Calculated properties

Task: estimate the PET-OMat-S (machine-learned potential) result for CdZnTe2 (R3m).
Answer: mean atomic volume 32.9 Å3/atom

Task: estimate the MACE-MPA-0+D3(BJ) (machine-learned potential) result for ordered SnS1.25Se0.75 (Pm) (54% unlike-species pairs, Pm ordering).
Answer: mean atomic volume 23.5 Å3/atom

Task: estimate the r2SCAN meta-GGA result for wurtzite aluminum nitride (P6_3mc).
Answer: mean atomic volume 10.4 Å3/atom
Experiment gives it a volume of 10.43 Å³/atom (diffraction).

Q: What does Tersoff (force field) give for ordered Ge0.3Si0.7 (R3m)?
A: The mean atomic volume is 20.8 Å3/atom.